Simulation summary

HSE gives a (001)-oriented tetragonal PdCuSn surface in #139 (slab thickness = 20.3 Å) a computed band gap of 0.00 eV.
GGA-PBEsol gives a (100)-oriented orthorhombic MgHg$_{2}$Se$_{3}$ surface in #44 (slab thickness = 6.5 Å) a computed band gap of 1.27 eV.
HISS gives a (010) surface slab of BiSb$_{3}$Te$_{6}$ (slab thickness of about 8 Å, surface indexed in the ordered cell) a computed band gap of 1.13 eV.
HSE predicts that a (11-20)-oriented hexagonal Sc$_{2}$CS surface in #194 (slab thickness = 3.4 Å) has a computed band gap of 2.18 eV.
HSE predicts that the (010) surface of double perovskite Ca2FeOsO6 in P21/c (8.3 Å film) (remark: doubtful) has a computed band gap of 1.10 eV. When bulk Ca2FeOsO6 (P21/c) is measured, the band gap is 1.2 eV.
DFT-LDA gives Ti2RhSi2 in P4/mbm a computed band gap of 0.00 eV.
GGA-PBEsol predicts that the (110) surface of NaAlSe2 in I-42d (11.7 Å film) has a computed band gap of 2.65 eV.
GGA-PBEsol gives the (001) surface of Ta4In in I4/m (3.5 Å film) a computed band gap of 0.00 eV.
HISS predicts that a nanosheet of monoclinic ordered SnMoS$_{2.5}$Se$_{1.5}$ in #8 (1-layer) has a computed band gap of 1.13 eV.
HSE gives tetragonal ordered MgS$_{0.5}$Te$_{0.5}$ in #122 a computed band gap of 3.35 eV.
HSE06+D3(BJ) predicts that a sheet of CaThI6 in C2/m (3 layers) has a computed band gap of 3.56 eV.
PBEsol+DMFT gives monoclinic Ca$_{2}$Co$_{5}$Ge$_{4}$ in #12 a computed band gap of 0.00 eV.
SCAN+rVV10 predicts that a (10-10)-oriented hexagonal Y$_{3}$Pd$_{2}$Ga$_{3}$Ge surface in #189 (slab thickness = 12.7 Å) has a computed band gap of 0.00 eV.
HSE gives a (100)-oriented monoclinic ordered AgBS$_{0.5}$Se$_{1.5}$ surface in #5 (slab thickness = 4.5 Å) a computed band gap of 1.94 eV.
HSEsol+SOC gives MgHfZn in P4/nmm a computed band gap of 0.00 eV.
HSE03 gives monoclinic Ir$_{2}$Cu$_{3}$Al$_{5}$ in #12 a computed band gap of 0.00 eV.
r2SCAN+SOC predicts that a (100)-oriented orthorhombic VRh$_{2}$Pt surface in #40 (slab thickness = 4.3 Å) has a computed band gap of 0.00 eV.
PBEsol+DMFT predicts that a nanosheet of orthorhombic PdGeS$_{3}$ in #36 (3 monolayers) (remark: doubtful: the cell may not be fully relaxed) has a computed band gap of 0.88 eV.
DFT-LDA predicts that a (010)-oriented orthorhombic PuOsB$_{4}$ surface in #65 (slab thickness = 4.7 Å) (remark: not the ground state) has a computed band gap of 0.00 eV.
r²SCAN gives a (110)-oriented tetragonal Ca$_{4}$PbTe$_{5}$ surface in #139 (slab thickness = 9.5 Å) a computed band gap of 1.50 eV.
r²SCAN predicts that monoclinic MnCoO$_{4}$ in #12 has a computed band gap of 0.42 eV.
HSE06+D3(BJ) predicts that monoclinic La$_{2}$SiBr$_{2}$ in #12 has a computed band gap of 0.61 eV.
HSE12s gives the (11-20) surface of RhPt3 in R-3m (8.2 Å film) a computed band gap of 0.00 eV.
HSE12s predicts that the (111) surface of vacancy-ordered double perovskite Cs2HfBr6 in Fm-3m (6.2 Å film) has a computed band gap of 4.75 eV.